Calculated properties

As measured, unstrained Sr2TiO4 (I4/mmm) has a highest zone-centre phonon of 578 cm⁻¹ (powder, Raman). At the r2SCAN+D3(BJ)-ATM level, Ruddlesden-Popper Sr2TiO4 (space group I4/mmm) (+3.6% shear strain between [110] and [001]) (remark: without LO-TO splitting) shows a highest optical phonon frequency at Γ of 569 cm-1.
At the CHGNet 0.3.0 (machine-learned potential) level, the strontium copper zinc oxide Sr₂CuZnO₄ (space group P4/mmm, #123) (+2% (001) biaxial strain, out-of-plane dimension fixed) (remark: without LO-TO splitting) shows a highest optical phonon frequency at Γ of 627 cm-1.